Simulation summary

[DFT-LDA] Cd2NiC10N4O8H14Cl4 [No. 2]: maximum site-projected spin moment = 1.504 μB
[DFT-LDA] DyMg3 [No. 225] (remark: not the ground state): maximum site-projected spin moment = 4.622 μB
[DFT-LDA] ReSnS2Se2 [No. 12] (remark: doubtful: differences from other cells or methods may come from unequal k-meshes, smearings or other settings): maximum site-projected spin moment = 0.586 μB
[DFT (PBEsol)] Ni3Ba2Sb2O2 [No. 139] (remark: doubtful): maximum site-projected spin moment = 0.566 μB
[r2SCAN0] TaCrSr2O6 [No. 225], FM spin arrangement: maximum site-projected spin moment = 2.839 μB
[r2SCAN meta-GGA] OsRbBr6 [No. 166], under 1 GPa: maximum site-projected spin moment = 2.060 μB
[SOGGA11-X] Mn2GeBr6 [P-31m]: maximum site-projected spin moment = 4.587 μB
[DFT-LDA] CrCoS2Br2, two-dimensional (2D) nanosheet, uniaxial strain of +2% parallel to the shortest primitive vector: maximum site-projected spin moment = 2.636 μB
[DFT-LDA] MnBiO4 [I41/amd], spins parallel: maximum site-projected spin moment = 1.639 μB
[r2SCAN-L] Ti3Se4 [No. 12], [010], [001] shear strain component = +2.4% (remark: doubtful): maximum site-projected spin moment = 0.552 μB
[HSE06 hybrid DFT] Ni2SrO6 [No. 162]: maximum site-projected spin moment = 0.334 μB
[mBEEF] SnMn4Sb3 [No. 187], ++− spin pattern: maximum site-projected spin moment = 3.379 μB
[optB88-vdW] β-CrPO4 [Cmcm], spins alternating (110) planes: maximum site-projected spin moment = 2.753 μB [expt.: CrPO4 (Cmcm): ordered moment 2.55 μB (for Cr, give or take 0.1, at 5 K, by neutron diffraction, on a powder)]
[r2SCAN meta-GGA] GaIrRuCr [No. 160], under uniaxial strain of +2% in the [1-100] direction, other dimensions fixed: maximum site-projected spin moment = 2.453 μB, energy difference ΔE with respect to the unstrained lattice = 7.265 meV per atom, longitudinal stress in uniaxial tension (+) or compression (−) = 8.364 GPa
[HSEsol] MnK2I6 [No. 225]: maximum site-projected spin moment = 4.029 μB
[CAM-B3LYP] Li2PbMnCl6 [P-1], spins up-up-down: maximum site-projected spin moment = 4.536 μB, relative total energy (ferromagnetic start = 0) = -0.260 meV per Mn atom
[optB88-vdW] beta-oxygen, under 1.5 GPa: maximum site-projected spin moment = 1.000 μB
[PBE0-1/3] CoCs5SO2 [No. 123]: maximum site-projected spin moment = 1.959 μB
[DFT (PBEsol)] MnRb2Br4 [No. 139] (remark: not the ground state): maximum site-projected spin moment = 4.397 μB, MCA energy (positive for easy-axis anisotropy) = -0.020 meV per atom, magnetocrystalline anisotropy constant K (K > 0 for an easy axis) = -0.098 MJ/m³, atomic orbital magnetic moment (most magnetic element) = 0.009 μB
[DFT (PBEsol)] Cs2KVBr6 [Fm-3m], spins alternating (111) planes: maximum site-projected spin moment = 1.863 μB, energy relative to the solution obtained from ferromagnetic initial spins = 12.87 meV per V atom
[HSE06 hybrid DFT] Mn3HgSe3Te [No. 156] (remark: not the ground state): maximum site-projected spin moment = 4.624 μB
[HSEsol] praseodymium oxyselenide (Pr2O2Se) [No. 164], constrained to the Pr2O2S lattice: maximum site-projected spin moment = 1.878 μB
[MS-PBEl] CuGdF6 [No. 166]: maximum site-projected spin moment = 6.825 μB
[DFT (PBEsol)] chromium monoxide (CrO) [No. 131], -2.4% (001) biaxial strain, out-of-plane dimension fixed: maximum site-projected spin moment = 2.918 μB, MCA energy (positive for easy-axis anisotropy) = -0.085 meV per atom, magnetocrystalline anisotropy constant K (K > 0 for an easy axis) = -1.325 MJ/m³, atomic orbital magnetic moment (most magnetic element) = -0.013 μB, energy difference ΔE with respect to the unstrained lattice = 10.63 meV per atom, avg. in-plane stress (+ = tension) = -6.374 GPa